PBE gives TaZrSi2 [No. 166] (remark: without LO-TO splitting) a highest optical phonon frequency at Γ of 361 cm-1.
PET-MAD-S 1.6 (machine-learned potential) gives GaScO3 [No. 62] (+1.5% strain along [001], no Poisson relaxation) an E_strained − E_unstrained of 2.350 meV/atom and a stress along the uniaxial loading direction (positive for tension) of 4.970 GPa.
PBE+D3(BJ) predicts that Sb2TeSe [P3m1] (-1% biaxial strain in the (0001) plane) has a lattice parameter a of 4.150 Å, a lattice parameter c of 22.97 Å, a mass density of 6.545 g/cm3, a mean NN distance of 2.927 Å, a shortest Sb–neighbor distance in the first coordination shell of 2.830 Å and a longest Sb–neighbour distance in the first coordination sphere of 3.292 Å.
PBE+D3(BJ) gives Ga8Se5S3 [No. 8] (under biaxial strain of -3.6% in the (100) plane) a V/N of 22.3 Å³/atom.
SevenNet-0 (machine-learned potential) gives Pb2Hg2SeTe3 [Pm] a V/N of 35.3 Å³/atom.
PET-MAD-S 1.6 (machine-learned potential) gives W2MoSi6 [C222] (+1% biaxial strain in the (010) plane) a V/N of 13.5 Å³/atom.
When MnTe (P63/mmc) is measured, the volume is 25.20 Å³/atom (diffraction). r2SCAN gives MnTe [No. 225] (remark: not the ground state) a V/N of 25.3 Å³/atom.
PBE predicts that cubic perovskite KMgF3 [Pm-3m] (+3.6% biaxial strain in the (001) plane, other dimensions held) has an E_strained − E_unstrained of 13.79 meV/atom and an average in-plane stress (σ_xx + σ_yy)/2 (tensile > 0) of 4.759 GPa.
LDA gives 4H-ZnS [P63mc] a minimum optical phonon frequency ω_min at the Γ point (imaginary modes negative) of 54.01 cm-1.
PBE+D3 predicts that InB6N7 [Fmm2] has a calculated band gap of 3.16 eV.
As measured, CdF2 (Fm-3m) has a volume of 13.03 Å³/atom (diffraction). MACE-MPA-0 (machine-learned potential) gives CdF2 [P42/mnm] a V/N of 16.3 Å³/atom.
PBE+U predicts that Pd6Gd2SrP6 [No. 71] has a net spin moment of 0.00 Bohr magnetons per atom.
PBE predicts that PbSnSr2O6 [No. 123] (P = 4 GPa) has a lattice parameter a of 4.153 Å, a lattice parameter c of 8.318 Å, a mass density of 6.912 g/cm3, a mean NN distance of 2.221 Å, a shortest Sr–neighbor distance in the first coordination shell of 2.892 Å and a longest Sr–neighbour distance in the first coordination sphere of 2.986 Å.
Measurements on unstrained SnCdO3 (perovskite) find a band gap of 3.0 eV. HSE06@PBE gives SnCdO3 [No. 12] (under biaxial strain of -3% in the (010) plane) a calculated band gap of 1.94 eV.
r2SCAN gives NbTi [No. 221] a heat of formation of 0.09 eV/atom.
MACE-MPA-0 (machine-learned potential) predicts that SnMgSb2 [No. 160] has a V/N of 34.8 Å³/atom.
r2SCAN predicts that Mg6AlSn [P-6m2] (+2.25% biaxial strain in the (11-20) plane) has a V/N of 22.0 Å³/atom.
r2SCAN gives SnBaCSe [No. 160] (P = 2 GPa) a V/N of 29.1 Å³/atom.
PBE predicts that MoWN2 [No. 25] (under biaxial strain of -1% in the (010) plane) has a density of states within about 0.2 eV of the Fermi energy of 0.493 states/eV per atom, an average Fermi velocity of 5.791 10⁵ m/s, an E_strained − E_unstrained of 4.072 meV/atom and an average in-plane stress (σ_xx + σ_yy)/2 (tensile > 0) of -6.596 GPa.
PBEsol gives Zn4ZrSb2As2 [P4/mmm] (+3% biaxial strain in the (001) plane) an ε_⊥ (normal to the (001) plane) of -1.677 %.
LDA gives SnGe6Si [P3m1] a density of states within about 0.2 eV of the Fermi energy of 0.060 states/eV per atom.
PBE gives VS2 [No. 205] a largest atomic spin magnetic moment of 1.507 μB.
PBE gives AuAgO [No. 123] (remark: without LO-TO splitting) a highest optical phonon frequency at Γ of 412 cm-1.
PBEsol gives TiZr2HfO8 [No. 8] (under biaxial strain of -0.75% in the (010) plane) a V/N of 13.3 Å³/atom.